First-principles data

Calculations on a sheet of Bi2SeTe2 with LDA yield a calculated band gap of 1.0 eV.
With LDA (VWN), we obtain for MoCoAl2 (space group P4/mmm) a calculated band gap of 0.0 eV.
With HSE06@PBE, we obtain for sillimanite (Al$_{2}$SiO$_{5}$) (space group Pnma, No. 62) (+2% uniaxial strain along [001]) a calculated band gap of 6.9 eV. In the lab, unstrained Al2SiO5 (Pnma) shows a band gap of 9.1 eV (single crystal, XPS valence edge plus core-level electron energy loss onset).
With HSE06@PBE, we obtain for SnSiO4 (space group P63) a calculated band gap of 4.7 eV.
Calculations on trigonal InAlN$_{2}$ (space group P3m1, No. 156) with PBE0@PBE yield a calculated band gap of 2.3 eV. As measured, Al0.5In0.5N (alloy, wurtzite, P63mc) has an optical gap of 2.56 eV (film, sputtered on sapphire, degenerate n-type 10^20-10^21 cm-3, Burstein-Moss shifted).
With HSE03, we obtain for Cu2O (space group Pn-3m) (+2.4% biaxial strain in the (001) plane) a calculated band gap of 1.7 eV. As measured, unstrained Cu2O (Pn-3m) has a band gap of 2.0 eV (bulk).
With AM05, we obtain for Ta2PSbS2 (space group Cm) (+0.75% shear strain between [010] and [100]) a calculated band gap of 0.0 eV.
With HSE06@PBE, we obtain for Ca2SbCl (space group P3m1) a calculated band gap of 1.9 eV.
Calculations on rhombohedral Ta$_{3}$V$_{3}$GaGe (space group R3, No. 146) (+0.75% biaxial strain in the (10-10) plane) with PBEsol yield a calculated band gap of 0.0 eV.
With HSE06@PBE, we obtain for trigonal SnSi$_{7}$C$_{8}$ (space group P3m1, No. 156) (-1% uniaxial strain along [0001]) a calculated band gap of 1.8 eV.
With vdW-DF2, we obtain for cubic LiTl$_{2}$InF$_{6}$ (space group Fm$\bar{3}$m, No. 225) (+2% uniaxial strain along [001], other dimensions held) a calculated band gap of 3.9 eV.
Calculations on trigonal LaYO$_{3}$ (space group P3m1, No. 156) with GW (G0W0 from PBE) yield a calculated band gap of 5.7 eV.
With LDA, we obtain for monoclinic Sb$_{2}$I$_{2}$F$_{11}$ (space group C2, No. 5) a calculated band gap of 0.0 eV.
With PBE0@PBE, we obtain for trigonal W$_{2}$S$_{3}$Se (space group P$\bar{3}$m1, No. 164) a calculated band gap of 1.8 eV.
With r²SCAN+rVV10, we obtain for Os2Si3 (space group P-4c2) a calculated band gap of 0.8 eV. Measurements on Os2Si3 (orthorhombic, Pbcn) find a band gap of 2.3 eV.
Calculations on tetragonal Y$_{2}$Sc$_{5}$InN$_{8}$ (space group P4/mmm, No. 123) with PBEsol yield a calculated band gap of 0.2 eV.